Calculated properties

Crystal & Symmetry & Case & Method & Remark & Result & experiment \\
\hline
tetragonal SiO2 & I41/amd & +3% biaxial strain parallel to (100) & GGA-PBEsol & - & static dielectric constant ε_0 10.3 & unstrained SiO2 (amorphous, fused quartz): static permittivity 3.9 (at 1 MHz) \\
tetragonal SnGeO4 & I-4m2 & -1.2% uniaxial deformation along [001] & GGA-PBE & - & V/N 12.5 Å3/atom & - \\
trigonal Ga4TeSe2S & P3m1 & - & HSE06 hybrid DFT & - & computed electronic band gap 1.36 eV & - \\
cubic SnGe & F-43m & - & r2SCAN+SOC & doubtful: it includes the strain energy of another functional's geometry & enthalpy of formation 0.03 eV atom⁻¹ & - \\
cubic perovskite SrTiO3 & - & (001) in-plane biaxial strain of +1.5%, no out-of-plane cell relaxation & GGA-PBEsol & doubtful & hole effective mass (harmonic mean over directions) 1.159 m_e & - \\
Bi3Sb3SeS2Te6 & - & ultrathin sheet, -0.8% equibiaxial in-plane strain & PBE+D3(BJ) & doubtful & electron affinity 4.02 eV & - \\
Al2PAs & P3m1 & +3% biaxial strain in the (0001) plane & GFN1-xTB (tight binding) & - & wavenumber of the lowest-lying optical phonon at the Brillouin zone centre (negative if imaginary) 71.78 cm-1 & - \\
AuInMn3O8 & Cm & - & GGA-PBEsol & - & cell length a 10.71 angstrom; b lattice parameter 5.760 angstrom; cell parameter along the c axis 4.952 angstrom; density 6.996 g/cc; ⟨d_NN⟩ 1.920 angstrom; lattice parameter β (conventional cell) 110.0 ° & - \\
tetragonal NbO2 & I41/a & -1.5% biaxial strain parallel to (001) & GGA-PBEsol & - & cell length a 9.457 angstrom; cell parameter along the c axis 6.068 angstrom; density 6.115 g/cc; ⟨d_NN⟩ 1.938 angstrom; minimum distance from Nb to its nearest neighbors 1.914 angstrom; longest Nb bond length in the first coordination shell 2.156 angstrom & unstrained NbO2 (tetragonal, I41/a): density 5.9 g/cm³ (theoretical density) \\
tetragonal Ba2Hf2N3F3 & P4mm & - & GGA-PBE & - & density 6.938 g/cc; ⟨d_NN⟩ 2.238 angstrom; cell length a 4.262 angstrom; cell parameter along the c axis 9.625 angstrom; d_avg (Hf site to first-shell neighbours) 2.122 angstrom & - \\
CsTlPtCl3Br3 & R3m & - & GGA-PBE & - & electron band mass 0.74 m_e & - \\
kotulskite (PdTe) & P63/mmc & - & r2SCAN meta-GGA & - & V/N 21.8 Å3/atom & volume 21.17 Å³/atom (diffraction) \\
CdLaScO4 & I4mm & - & GGA-PBEsol & - & electron band mass 0.68 m_e & - \\
trigonal Si2CGe & P3m1 & +1% biaxial strain parallel to (0001) & GGA-PBEsol & - & cell length a 3.478 angstrom; cell parameter along the c axis 17.57 angstrom; density 3.812 g/cc; ⟨d_NN⟩ 2.055 angstrom; minimum distance from Ge to its nearest neighbors 2.269 angstrom; longest Ge bond length in the first coordination shell 2.384 angstrom & - \\
trigonal TaC & P3m1 & - & GGA-PBE & - & DOS within ~0.4 eV of E_F 0.402 states/eV per atom & - \\
rhombohedral Zn2SeTe & R3m & +2% uniaxial deformation along [0001] & Stillinger-Weber (force field) & without LO-TO splitting & ω_max(Γ) 312 cm-1 & - \\
Lu2ScInN4 & I-4m2 & -2.25% biaxial strain in the (110) plane, other dimensions held & RPBE & - & strain energy E_s 17.03 meV per atom; average in-plane stress (σ_xx + σ_yy)/2 (tensile > 0) -9.990 GPa & - \\
zinc-blende SiC & - & +2% uniaxial deformation along [110] & GW (G0W0 from PBE) & - & computed electronic band gap 2.02 eV & unstrained SiC (3C, F-43m): band gap 2.3 eV (indirect) \\
cubic KF & Fm-3m & - & HSE06@PBE & - & computed electronic band gap 8.90 eV & band gap 10.9 eV (rocksalt, 80 K, direct, Γ15(3/2)-Γ1 interband threshold, optical absorption) \\
rock-salt LaTe & Fm-3m & - & r2SCAN meta-GGA & without LO-TO splitting & ω_max(Γ) 152 cm-1 & - \\
Ti3ZrNb2N6 & P3m1 & - & r2SCAN meta-GGA & - & DOS within ~0.4 eV of E_F 0.420 states/eV per atom & - \\
cubic Li3Cd & Fm-3m & - & PBE+SOC & - & DOS within ~0.2 eV of E_F 0.434 states/eV per atom; avg. Fermi velocity v_F 7.841 10⁵ m/s & - \\
trigonal InGa5P6 & P3m1 & - & GFN1-xTB (tight binding) & - & bulk modulus 71 GPa & - \\
hexagonal LaPd2 & P6/mmm & +2% biaxial strain parallel to (0001) & GGA-PBE & - & V/N 23.2 Å3/atom & - \\